Simulation summary

HSE predicts that the (110) surface plane of cubic TiSiO<sub>4</sub> in #216 (terminated by O over TiSiO<sub>2</sub>, from the bulk band edges) has an IP of 10.2 eV. HSE predicts that the (11-20) surface of La6ZnGe2S14 in P3 (ending in La over LaS, from the bulk band edges) has an IP of 4.8 eV. HSE predicts that the (10-1) surface plane of monoclinic Sr<sub>2</sub>MnMoO<sub>6</sub> in #14 (terminated by O over O and O, from the bulk band edges) has an IP of 5.7 eV. HSE gives the (101) surface plane of monoclinic CsNb(PO<sub>4</sub>)<sub>2</sub> in #12 (terminated by O over O and 2 O, from the bulk band edges) an IP of 8.8 eV. HSE gives the (111) surface plane of monoclinic YSc<sub>5</sub>N<sub>6</sub> in #12 (terminated by Sc<sub>2</sub>N<sub>2</sub> over YScN<sub>2</sub>, from the bulk band edges) an IP of 3.9 eV. r²SCAN predicts that the (102) surface plane of tetragonal B<sub>2</sub>CS in #122 (terminated by B over B<sub>2</sub>C<sub>2</sub>S<sub>2</sub>, from the bulk band edges) has an IP of 5.5 eV. HSE predicts that the (010) surface of LaF3 in Pmmn (ending in half a plane of F over LaF, from the bulk band edges) has an IP of 9.8 eV. In the lab, LaF3 (P-3c1) shows an ionisation energy of 11.7 eV (film, ultraviolet photoemission threshold). r²SCAN gives the (10-11) surface plane of rhombohedral CuCrSe<sub>2</sub> in #160 (terminated by Se over Cu, from the bulk band edges) an IP of 5.3 eV.